Calculated properties

Crystal, Symmetry, Functional, Volume [Å³/atom], experimental value
Ti2AlN, P63/mmc, DFT (r2SCAN), 13.1, -
tetragonal Au1 N1 Np1, "P4/nmm, tetragonal", DFT (r2SCAN), 18.1, -
monoclinic Ga2 In1 N3, "Cm, monoclinic", r2SCAN+rVV10, 12.6, -
hexagonal Hf2 Te1, "P63/mmc, hexagonal", DFT (r2SCAN), 23.5, -
rhombohedral Ca1 K2 O6 Se2, "R-3m, rhombohedral", r2SCAN+rVV10, 16.2, -
Y3Co, Pnma, DFT (r2SCAN), 26.4, -
Ir2Si, Pnma, DFT (r2SCAN), 13.4, -
rhombohedral In1 O2 Rb1, "R-3m, rhombohedral", DFT (r2SCAN), 15.5, -
SrAl3Si, I4mm, DFT (r2SCAN), 21.2, -
AlB2-type MnB2, "P6/mmm, hexagonal", DFT (r2SCAN), 7.9, volume 7.92 Å³/atom (diffraction)
tetragonal Al1 Co6 Si1, "P4/mmm, tetragonal", DFT (r2SCAN), 10.9, -
Fe3Si, Fm-3m, DFT (r2SCAN), 11.1, volume 11.24 Å³/atom (diffraction)
Cu2CdGeTe4, I-42m, r2SCAN+rVV10, 28.2, -
orthorhombic B1 Pd2, "Pnnm, orthorhombic", DFT (r2SCAN), 12.7, volume 12.47 Å³/atom (diffraction)
YCoSi2, Cmcm, DFT (r2SCAN), 16.1, -
delta-TiN, -, DFT (r2SCAN), 9.5, volume 9.51 Å³/atom (diffraction)